DFT results

Hf4SSeTe6 in #6, neutral hafnium monovacancy (site 4 of 4), 24-atom cell by HSE06+D3(BJ) -> calculated widest band gap in the vicinity of the Fermi level 0.480 eV, calculated HOMO-LUMO energy gap ΔEHL 0.480 eV
SiGe in #115, carbon incorporated on the germanium sublattice (next to 2 Ge and 2 Si), 1 in 32 by HSE06 -> calculated widest band gap in the vicinity of the Fermi level 0.932 eV, calculated HOMO-LUMO energy gap ΔEHL 0.932 eV [experiment: Si0.5Ge0.5 (alloy, amorphous): optical gap 1.43 eV (film, hydrogenated a-Si,Ge:H, about 50 at.% Ge, magnetron sputtered, Tauc plot)]
CdHgSTe in #24, neutral sulfur monovacancy, 32-atom cell by HSE06 -> calculated widest band gap in the vicinity of the Fermi level 1.172 eV, calculated HOMO-LUMO energy gap ΔEHL 1.172 eV
SrNiTeO6 in #149, neutral oxygen monovacancy, 27-atom cell by LDA+U -> calculated widest band gap in the vicinity of the Fermi level 1.167 eV, calculated HOMO-LUMO energy gap ΔEHL 1.167 eV
rhombohedral LiNbO3 in #161, bromine incorporated on the oxygen sublattice, 1 in 24 by r2SCAN -> calculated widest band gap in the vicinity of the Fermi level 3.011 eV, calculated HOMO-LUMO energy gap ΔEHL 0.000 eV [experiment: undoped LiNbO3 (R3c): band gap 4.19 eV (ultraviolet reflectivity)]
CaPb2SnTe4 in P2/m, Ga substituting for Sn, 1 in 4 by HSE06 -> calculated widest band gap in the vicinity of the Fermi level 0.677 eV, calculated HOMO-LUMO energy gap ΔEHL 0.000 eV
AlZn5SeTe5 in #1, close pair by r²SCAN+D4 -> calculated widest band gap in the vicinity of the Fermi level 1.297 eV, calculated HOMO-LUMO energy gap ΔEHL 1.297 eV
MgZn3O4 in #63 by r²SCAN+D4 -> calculated widest band gap in the vicinity of the Fermi level 1.953 eV, calculated HOMO-LUMO energy gap ΔEHL 1.953 eV [experiment: Mg0.25Zn0.75O (alloy, wurtzite, P63mc): band gap 3.8 eV (film, 300 K, optical absorption)]
C-type Lu2Si2O7, tin incorporated on the silicon sublattice, 1 in 6 by HSE06 -> calculated widest band gap in the vicinity of the Fermi level 6.024 eV, calculated HOMO-LUMO energy gap ΔEHL 6.024 eV [experiment: undoped Lu2Si2O7 (C2/m): optical gap 7.15 eV (10 K, exciton peak in synchrotron VUV luminescence excitation)]
α-Cs2CdI4, indium incorporated on the cadmium sublattice, 1 in 4 by HSE06 -> calculated widest band gap in the vicinity of the Fermi level 1.693 eV, calculated HOMO-LUMO energy gap ΔEHL 0.926 eV, net spin magnetisation per cell 1 Bohr magnetons, maximum local spin moment 0.287 Bohr magnetons
Zr3S5Te, antimony incorporated on the sulfur sublattice (site 1 of 2) in a sheet, 1 in 20 by HSE06 -> calculated widest band gap in the vicinity of the Fermi level 0.818 eV, calculated HOMO-LUMO energy gap ΔEHL 0.000 eV
Cd3S2Te in #8, chlorine incorporated on the sulfur sublattice (site 4 of 4), 1 in 12 by HSE06 -> calculated widest band gap in the vicinity of the Fermi level 1.351 eV, calculated HOMO-LUMO energy gap ΔEHL 0.000 eV
zircon-type YVO4, tungsten incorporated on the yttrium sublattice, 1 in 6 by MS-PBEl -> calculated widest band gap in the vicinity of the Fermi level 2.311 eV, calculated HOMO-LUMO energy gap ΔEHL 0.000 eV [experiment: undoped YVO4 (I41/amd): band gap 3.8 eV]
LiScNiSi in #216 by PBEsol0 -> calculated widest band gap in the vicinity of the Fermi level 1.492 eV, calculated HOMO-LUMO energy gap ΔEHL 1.492 eV
CuSeO4 in #15, neutral copper monovacancy, 36-atom cell by HSE06 (remark: doubtful) -> calculated widest band gap in the vicinity of the Fermi level 1.424 eV
Ba2LaRuO6 in #2, chlorine incorporated on the oxygen sublattice (site 1 of 3), 1 in 24 by r²SCAN+D3(BJ) (remark: not the ground state) -> calculated widest band gap in the vicinity of the Fermi level 0.767 eV, calculated HOMO-LUMO energy gap ΔEHL 0.000 eV
Hf2N2Se in #71 by PBEsol -> calculated widest band gap in the vicinity of the Fermi level 1.829 eV, calculated HOMO-LUMO energy gap ΔEHL 1.829 eV
SrSnO3 in #74, selenium incorporated on the tin sublattice, 1 in 6 by HSE06 -> calculated widest band gap in the vicinity of the Fermi level 2.658 eV, calculated HOMO-LUMO energy gap ΔEHL 2.658 eV [experiment: SrSnO3 (Pnma): optical gap 3.88 eV (298 K, direct allowed, undoped sample, UV-visible absorption)]
Mg3CdO4 in Cmmm by HSE06 -> calculated widest band gap in the vicinity of the Fermi level 4.027 eV, calculated HOMO-LUMO energy gap ΔEHL 4.027 eV
InGaZnO4 in #160, gold incorporated on the gallium sublattice, 1 in 4 by HSE06 -> calculated widest band gap in the vicinity of the Fermi level 2.889 eV, calculated HOMO-LUMO energy gap ΔEHL 2.889 eV [experiment: undoped InGaZnO4 (phase not stated): band gap 3.4 eV]
Mg2GeO4 in #148 by HSE06 -> calculated widest band gap in the vicinity of the Fermi level 5.272 eV, calculated HOMO-LUMO energy gap ΔEHL 5.272 eV [experiment: Mg2GeO4 (spinel, Fd-3m): optical gap 5.1 eV (film, spectroscopic ellipsometry)]
chalcopyrite CdGeAs2, calcium incorporated on the cadmium sublattice, 1 in 10 by HSE06 -> calculated widest band gap in the vicinity of the Fermi level 0.653 eV, calculated HOMO-LUMO energy gap ΔEHL 0.653 eV [experiment: undoped CdGeAs2 (I-42d): band gap 0.53 eV]
LaAgSeTe in P21/c, neutral Te-on-Se antisite, 32-atom cell by GW (G0W0 from r²SCAN) -> calculated widest band gap in the vicinity of the Fermi level 1.228 eV, calculated HOMO-LUMO energy gap ΔEHL 1.228 eV
InGa2P3 in #115 by HSE06 -> calculated widest band gap in the vicinity of the Fermi level 2.026 eV, calculated HOMO-LUMO energy gap ΔEHL 2.026 eV
Ba2MnAs2O8 in #2, tin incorporated on the arsenic sublattice, 1 in 4 by r2SCAN -> calculated widest band gap in the vicinity of the Fermi level 0.579 eV, calculated HOMO-LUMO energy gap ΔEHL 0.579 eV
YTiSi2O7 in #5 by PBEsol (remark: doubtful) -> calculated widest band gap in the vicinity of the Fermi level 3.556 eV
NaCd2InS4 in #121, neutral sodium-on-indium antisite defect, 32-atom cell by TASK -> calculated widest band gap in the vicinity of the Fermi level 3.080 eV, calculated HOMO-LUMO energy gap ΔEHL 0.000 eV
Cs2MgMnCl6 in #139, bromine incorporated on the chlorine sublattice, 1 in 18 by PBEsol -> calculated widest band gap in the vicinity of the Fermi level 2.227 eV, calculated HOMO-LUMO energy gap ΔEHL 2.227 eV
monoclinic ZnMoO4 by GW (G0W0 from r²SCAN) -> calculated widest band gap in the vicinity of the Fermi level 3.826 eV, calculated HOMO-LUMO energy gap ΔEHL 3.826 eV [experiment: band gap 3.22 eV (wolframite)]
delafossite AgAlO2 in #166, mercury incorporated on the silver sublattice, 1 in 7 by HSE06 -> calculated widest band gap in the vicinity of the Fermi level 1.382 eV, calculated HOMO-LUMO energy gap ΔEHL 0.000 eV [experiment: undoped AgAlO2 (R-3m): optical gap 3.6 eV (powder, diffuse reflectance)]
Hf2SnS4Se2 in #8, neutral selenium interstitial, 27-atom cell by r²SCAN+D3(BJ) -> calculated widest band gap in the vicinity of the Fermi level 0.813 eV, calculated HOMO-LUMO energy gap ΔEHL 0.813 eV
β′-MoO3 in #14, zirconium incorporated on the molybdenum sublattice (site 2 of 2), 1 in 8 by LDA -> calculated widest band gap in the vicinity of the Fermi level 1.112 eV, calculated HOMO-LUMO energy gap ΔEHL 0.042 eV [experiment: undoped MoO3 (orthorhombic alpha-MoO3, Pnma): band gap 3.2 eV]